DFT results

| Formula | Space group | Case | experiment | Theory | Remark | Result |
|---|---|---|---|---|---|---|
| CdSnO3 | C2/m | - | - | DFT-PBE | doubtful: it includes the strain energy of another functional's geometry | formation energy per atom -1.22 eV/atom |
| ordered GaTe0.25Se0.25S0.5 | - | sheet, isotropic in-plane strain of +4% | - | DFT-r2SCAN | doubtful | electron affinity 4.60 eV |
| Mn | Im-3m | - | - | DFT-PBE | not the ground state | density of states N(E) averaged over approximately EF ± 0.2 eV 2.055 states/eV per atom; ⟨vF⟩ 2.605 10⁵ m/s; spin polarization near the Fermi level 53.41 %; C11 262.3 GPa; C12 239.4 GPa; C44 141.7 GPa |
| WS2 | P63/mmc | P = 2 GPa | WS2 (P63/mmc) at ambient pressure: volume = 17.68 Å³/atom (diffraction) | GFN1-xTB (tight binding) | - | volume per atom 16.6 Å^3/atom |
| Zr2Ge2TeO | P4mm | - | - | DFT-PBEsol | doubtful: it includes the strain energy of another functional's geometry | formation energy per atom -1.06 eV/atom |
| Li5PS4Cl2 | Amm2 | - | - | PET-MAD-S 1.6+D3(BJ) (machine-learned potential) | - | volume per atom 17.9 Å^3/atom |
| ordered Hg0.2Cd0.4Zn0.4S | R3m | ε_biax = +3% in the (0001) plane | - | CHGNet 0.3.0 (machine-learned potential) | - | energy difference ΔE with respect to the unstrained lattice 6.517 meV/atom; mean in-plane normal stress in the tension-positive convention 1.439 GPa |
| CuNi3O4 | Fmmm | - | - | rev-vdW-DF2 | - | ρ 6.881 g cm⁻³; mean nearest-neighbour (NN) spacing 2.007 Å; lattice parameter a 5.792 Å; lattice parameter b 5.794 Å; cell parameter along the c axis 8.733 Å; average of the 4 shortest interatomic distances from the Ni site 2.039 Å |
| Cs2Mg5Sn3 | I4/mmm | - | - | rSCAN | doubtful: it includes the strain energy of another functional's geometry | formation energy per atom -0.26 eV/atom |
| LaBN2 | P-1 | +3% biaxial strain in the (010) plane | - | HSE06@PBE | - | calculated energy gap 3.29 eV |
| TiVO4 | Pnc2 | ε_biax = -3.6% in the (100) plane | - | DFT-PBEsol | - | lattice parameter a 5.012 Å; lattice parameter b 4.317 Å; cell parameter along the c axis 5.243 Å; ρ 4.767 g cm⁻³; mean nearest-neighbour (NN) spacing 1.849 Å; minimum first-shell distance around V 1.844 Å |
| ordered Mg0.75Zn0.25O | Cmmm | - | - | DFT-PBE | - | formation energy per atom -2.37 eV/atom |
| ordered W0.25Mo0.75Te2 | Imm2 | - | - | r2SCAN+rVV10 | doubtful | electron effective mass 0.48 m₀ |
| Mg2HgZnSe4 | P4mm | - | - | MACE-MPA-0 (machine-learned potential) | doubtful: it relaxed to a cell whose proportions differ from the given one's by over 8% | formation energy per atom -0.73 eV/atom |
| B3P2As | P3m1 | - | - | DFT (LDA) | - | formation energy per atom -0.31 eV/atom |
| SrMgO2 | P4/mmm | - | - | DFT-PBEsol | - | bulk modulus 112 GPa |